Calculated properties

Crystal; Space group; Case; Theory; Remark; Result; observed
Co3 N1; P6₃22, #182; -; DFT (PBEsol); -; "⟨dNN⟩ 1.848 Å; length of lattice vector a 4.464 Å; lattice parameter c 4.276 Å; ⟨dNN⟩ (Co site, 2-fold coordination) 1.848 Å"; -
Ga1 In1 Te3; P6₃/mmc, #194; -; PET-OMAD-S (machine-learned potential); -; E_f -0.08 eV atom⁻¹; -
S1 Se1 W1; Cm, #8; -; PBE+D3(BJ); -; volume per atom 18.6 Å³ per atom; -
La1 Ni2 O6 Y1; P4/mmm, #123; -; DFT (PBEsol); doubtful: it includes the strain energy of another functional's geometry; E_f -2.18 eV atom⁻¹; -
TaNbCN; P3m1; +2.4% uniaxial strain along [0001]; RPBE; -; "electronic DOS in a window of about ±0.2 eV centered on the Fermi energy 0.541 states/eV per atom; Fermi velocity averaged over the Fermi surface 3.633 10⁵ m/s"; -
Cd5HgZn2Se8; P3m1; -; DFT (PBE); -; E_f -0.57 eV atom⁻¹; -
B1 O5 Sr1 V1; P3₁21, #152; -; r2SCAN meta-GGA; -; net magnetic moment μ 0.00 μB/atom; -
F6 In1 Li1 Tl2; Fm-3m, #225; ε = +2% along [001], all other strain components zero; PET-OMAD-S (machine-learned potential); -; "total energy per atom referenced to zero strain 1.025 meV per atom; σ (uniaxial, tension positive) 1.067 GPa"; -
Ca2 Cu1 Ni2 O5; Cmmm, #65; -; PBE+U; -; largest on-site spin moment 1.750 μB; -
HgZnTe2; R3m; +2% biaxial strain in the (0001) plane; PET-OMAD-S (machine-learned potential); -; "total energy per atom referenced to zero strain 5.764 meV per atom; mean in-plane stress (negative in compression) 1.472 GPa"; -
Hf2 O6 Sn1; I4/mmm, #139; -; DFT (PBE); doubtful: it includes the strain energy of another functional's geometry; E_f -2.82 eV atom⁻¹; -
cubic PbTiO3; Pm-3m; started as Pmmm; MS2; -; volume per atom 12.2 Å³ per atom; PbTiO3 (P4mm): volume 12.68 Å³/atom (298 K, diffraction)